DFT results

Rb2MnOsH6 (P-3m1) by r2SCAN+rVV10 → total magnetic moment per atom 0.00 Bohr magnetons per atom
HgPdF4 (I4/mcm) by HSE06 → calculated minimum direct band gap 2.24 eV
Rb2MgSb4O12 (P-31m) by r2SCAN+rVV10 → volume per atom 16.9 Å^3/atom
SiO2 (Ama2) by PBE → E_form -2.78 eV per atom; vs experiment: SiO2 (crII): formation enthalpy -910.7 kJ/mol (298.15 K, crystalline, low-temperature phase)
CrCl3 (R-3c) by PBE → total magnetic moment per atom 0.75 Bohr magnetons per atom; vs experiment: CrCl3 (rhombohedral low-temperature phase, R-3): saturation moment per atom 0.75 μB (in a saturating field, 2 K, magnetization)
Sr3CrO5 (Pmmn) by r2SCAN+U (remark: the magnetic order is undecided) → maximum on-site magnetic moment 1.66 μB, magnetisation μ_0M 0.00 T, magnitude of the spin polarisation of the Fermi-level density of states 0.0 %, energy of the lowest non-ferromagnetic order relative to the ferromagnetic state -3 meV per magnetic atom
K2MgS2 (Ibam) by HSE06 → calculated band gap E_g 3.90 eV
Cr5CoB4 (P4/m), spin-restricted by PBE → mass per unit volume 6.81 g cm⁻³, atomisation energy per atom 5.48 eV per atom, DOS(E_F) 0.93 per eV per atom